Simulation summary

At the PBE level, Y2C electride (space group R-3m) shows a V/N of 22.9 Å^3/atom. Measurements on Y2C (R-3m) find a volume of 22.71 Å³/atom (diffraction).
According to PET-OMAD-S (machine-learned potential), eta-Sn4Au (space group Ccce) has a V/N of 24.8 Å^3/atom. In the lab, Sn4Au (Aea2) shows a volume of 24.84 Å³/atom (diffraction).
At the LDA level, InGaAlN3 (space group P21) shows a V/N of 12.0 Å^3/atom.
According to PET-MAD-S 1.6 (machine-learned potential), Pb5Se3Te2 (space group C2/m) has a V/N of 31.8 Å^3/atom.
At the MACE-MPA-0 (machine-learned potential) level, GaAl5As6 (space group P31m) shows a V/N of 23.6 Å^3/atom.
At the MACE-MPA-0 (machine-learned potential) level, SnPt4Y4Ge3 (space group P-43m) shows a V/N of 23.0 Å^3/atom.
According to PBEsol, L12 AuPd3 (space group Pm-3m) has a V/N of 15.1 Å^3/atom.
According to PBEsol, Si4GeC3 (space group P3m1) has a V/N of 13.1 Å^3/atom.
According to PBEsol, C7Si (space group P3m1) has a V/N of 6.8 Å^3/atom.
According to PBEsol, CrMoSi2 (space group P2_1) has a V/N of 13.1 Å^3/atom.
According to PBE, YScN2 (space group P4/mmm) has a V/N of 13.2 Å^3/atom.
According to PBEsol, Sn3GeO8 (space group I-42m) has a V/N of 10.9 Å^3/atom.